DFT results

At the SevenNet-l3i5 (machine-learned potential) level, ordered Sc0.5Al0.5N (No. 26) (Pm order with 67% unlike pairs) shows a relative energy E_rel (reference: P3m1 ordering) of -49.03 meV atom⁻¹.
At the r²SCAN level, C15 PbAu2 shows an average volume per atom of 22 Å3/atom. In the lab, it shows a volume of 20.75 Å³/atom (diffraction).
At the non-SCC DFTB (tight binding) level, SiO2 (No. 182) (at 8 GPa) shows an average volume per atom of 13 Å3/atom. Experiment gives SiO2 (P3221) at ambient pressure a volume of 12.56 Å³/atom (diffraction).
According to rVV10, FePS3 (No. 12) has an E_form of -0.3 eV per atom.
According to LDA, a sheet of In6Se5S has a conduction band minimum below the vacuum level of 4.4 eV.
According to HSE03, a sheet of BiSbSeTe2 has a computed smallest valence-to-conduction band gap at the same k-point of 1.308 eV.
At the HSE level, ordered Sr0.5Ca0.5SnO3 (No. 123) (on the lattice of SrCaTi2O6) shows a computed VBM–CBM gap of 4.8 eV.
At the GGA-PBE level, Sn2SiGeO8 (Immm) (+2% biaxial strain in the (001) plane) shows a lowest ω_opt(Γ) (< 0 if imaginary) of 105.7 cm-1.
At the GGA-PBE level, CO2 (No. 180) shows a computed VBM–CBM gap of 6.1 eV.
At the GGA-PBE level, Zn2SnO4 (Pbam) (+1% biaxial strain in the (001) plane) (remark: doubtful) shows a directionally averaged hole effective mass (harmonic mean) of 5.214 mₑ.
According to MACE-MPA-0 (machine-learned potential), WMoN2 (P-3m1) (+0.5% biaxial strain in the (0001) plane) has an average volume per atom of 10 Å3/atom.
According to GGA-PBEsol, PbLiAs (No. 131) has an elastic stiffness c33 of 45.26 GPa and an elastic stiffness c44 of 4.59 GPa.
According to GGA-PBEsol, NbWV2 (No. 225) has an elastic stiffness c44 of 26.11 GPa, a Poisson's ratio (Voigt–Reuss–Hill average) of 0.414, a longitudinal sound velocity vl (polycrystalline) of 5.109 km s⁻¹, a transverse wave speed cT in a polycrystalline solid of 1.961 km s⁻¹ and a θD from the mean sound velocity of 270.7 K.
At the GGA-PBE level, CoRuTaTi (No. 99) (+2% biaxial strain in the (110) plane) shows a net spin moment of 0.4 μB/atom.
According to GGA-PBE, Mg3Cd2O5 (Immm) has an E_form of -2.0 eV per atom.
At the PBE0@PBE level, a free-standing 2D crystal of Sb2STe2 (+2.4% biaxial strain in its plane) shows a computed smallest valence-to-conduction band gap at the same k-point of 1.979 eV.